## Br4 Cl5 Cs3 P2 in P1
PBEsol results
average volume per atom: 30 Å³/atom

## stishovite (SiO<sub>2</sub>) in P4<sub>2</sub>/mnm
rigid-ion Morse (force field) results
average volume per atom: 8 Å³/atom
lab value: volume 7.75 Å³/atom (diffraction)